According to PBEsol, matlockite-type BaFBr has a mean clamped-ion dielectric constant of 3.376, a directionally averaged long-wavelength refractive index of 1.837 and a refractive index difference n_e − n_o of -0.024. Experiment gives it a refractive index of 1.724 (powder, at 589 nm, along c, grain immersion in white light).
At the CHGNet 0.3.0 (machine-learned potential) level, HgCdS2 in P3m1, no. 156 (periodic 4/4 multilayer) shows an atomic volume of 26.6 Å3/atom.
At the vdW-DF-cx level, SnMgAg2Y2 in P3m1, no. 156 (periodic 1/1 multilayer) shows a near-Fermi-level density of states (DOS, window half-width ≈ 0.4 eV) of 0.693 states/eV per atom.
According to r2SCAN, VHfO4 in Cmmm, no. 65 (periodic 1/1 multilayer) has an average distance d_avg from Hf to the 6 nearest atoms of 2.064 Å.
At the PBE+D3(BJ) level, a nanosheet of BiSbSe2Te (two monolayers stacked with a 180° twist, selenium above selenium) shows an interlayer binding energy of the bilayer of 0.215 J/m^2.
At the PBEsol level, half-Heusler SnPdZr shows a lattice parameter a of 6.310 Å, a density of 8.363 g/cm³, an average nearest-neighbor distance ⟨d_NN⟩ of 2.732 Å and an average distance d_avg from Zr to the 4 nearest atoms of 2.732 Å. Measurements on it find a = 6.321 Å (diffraction) and a density of 8.32 g/cm³ (AgAsMg type, powder, X-ray density).
According to PBE+D3(BJ), a nanosheet of NbS2 (two monolayers stacked with a 180° twist, sulfur above sulfur) has a near-Fermi-level density of states (DOS, window half-width ≈ 0.2 eV) of 0.848 states/eV per atom and an interlayer binding energy of the bilayer of 0.375 J/m^2.
According to r2SCAN, IrCuNiMo in Pmmm, no. 47 has a theoretical E_gap of 0.00 eV.
At the SevenNet-l3i5 (machine-learned potential) level, VLi2SeS in Cmm2, no. 35 (periodic 2/2 multilayer) shows a bulk modulus K of 40 GPa.
At the PBEsol level, MgCdZn2Te4 in P3m1 (1 + 1 superlattice) shows a direction-averaged hole mass m_h (harmonic mean) of 0.257 m₀.
According to r2SCAN, In2AgNaSe4 in I-4, no. 82 (periodic 1/1 multilayer) has a formation enthalpy of -0.76 eV atom⁻¹.
According to MACE-MPA-0 (machine-learned potential), GaPO4 in C2221, no. 20 has an atomic volume of 15.5 Å3/atom. When it is measured, the volume is 13.89 Å³/atom (diffraction).
According to PBEsol, TaSiC2 in P63mc, no. 186 has a near-Fermi-level density of states (DOS, window half-width ≈ 0.4 eV) of 0.339 states/eV per atom.
According to WC, a nanosheet of PtTe (bilayer, one layer rotated by 180°, Te directly above Pt) has a near-Fermi-level density of states (DOS, window half-width ≈ 0.2 eV) of 0.510 states/eV per atom.
According to PET-OMAD-S (machine-learned potential), NbTaSi2C4 in P3m1, no. 156 (periodic 1/1 multilayer) has an atomic volume of 12.2 Å3/atom.
According to Stillinger-Weber (force field), Zn4Se2TeS in Pm, no. 6 (periodic 1/1 multilayer) has an atomic volume of 23.6 Å3/atom.
According to PBEsol, LaBaSi4 in P6/mmm, no. 191 has a lattice parameter a of 4.121 Å, a c of 9.267 Å, a density of 4.734 g/cm³, an average nearest-neighbor distance ⟨d_NN⟩ of 2.694 Å and an average distance d_avg from Si to the 3 nearest atoms of 2.379 Å.
According to rev-vdW-DF2, a nanosheet of TiSSe (bilayer, one layer rotated by 180°, S directly above Ti) (remark: doubtful) has a workfunction of 5.61 eV.
According to RPBE, TiMn2Co4Sb in P4/mmm, no. 123 (periodic 1/1 multilayer) has a near-Fermi-level density of states (DOS, window half-width ≈ 0.4 eV) of 0.386 states/eV per atom, a degree of spin polarisation around E_F of 38.07 % and a max. atomic spin moment m_s of 3.404 μ_B.
According to r2SCAN+D3(BJ), a nanosheet of WSTe (two monolayers in the same orientation, sulfur above tellurium) has an interlayer binding energy of the bilayer of 0.308 J/m^2.
At the GFN1-xTB (tight binding) level, MoNbSe4 in Cm, no. 8 shows an atomic volume of 18.3 Å3/atom.
According to PBE, SnTaSe2S2 in Pm, no. 6 (periodic 1/1 multilayer) (remark: doubtful: it includes the strain energy of another functional's geometry) has a formation enthalpy of -0.60 eV atom⁻¹.
According to LDA, CrN in P63/mmc, no. 194 has an atomic volume of 7.7 Å3/atom. Experimentally, CrN (Fm-3m) has a volume of 8.92 Å³/atom (diffraction).
At the PBE+D3(BJ) level, a sheet of PtSSe (two layers, parallel, Se over S) shows a lattice parameter a of 3.619 Å, an average nearest-neighbor distance ⟨d_NN⟩ of 2.442 Å, an out-of-plane distance between the outermost atoms of 8.643 Å and a centre-to-centre interlayer spacing of 6.072 Å.